As measured, Mn2B (I4/mcm) has a formation enthalpy of -91.6 kJ/mol (tetragonal, 298 K). SCAN predicts that tetragonal Mn2B has a formation energy of -0.29 eV/atom. vdW-DF3-opt2 gives Ag2MoI4O14 [C2/c] a formation energy of -0.72 eV/atom. In the lab, LaFeO3 (Pnma) shows a formation enthalpy of -1351 kJ/mol (compiled experimental thermochemistry). PBEsol gives orthorhombic LaFeO3 [Pnma, No. 62] a formation energy of -2.48 eV/atom. r2SCAN+D4 predicts that α-Li2IrO3 has a formation energy of -1.56 eV/atom. r2SCAN+D4 gives TiCoSn intermetallic [F-43m, No. 216] a formation energy of -0.29 eV/atom. As measured, TaMn2 (P63/mmc) has a formation enthalpy of -43.51 kJ/mol (C14 Laves, MgZn2-type, high-temperature direct synthesis calorimetry). PBE0 gives C14 TaMn2 a formation energy of 0.14 eV/atom. HSEsol gives PtTe (platinum telluride) [R-3m, No. 166] a formation energy of -0.46 eV/atom. Experiment gives La3Ni (Pnma) a formation enthalpy of -52.1 kJ/mol, or -0.135 eV/atom. PBE predicts that La3Ni intermetallic [Pnma, No. 62] has a formation energy of -0.19 eV/atom.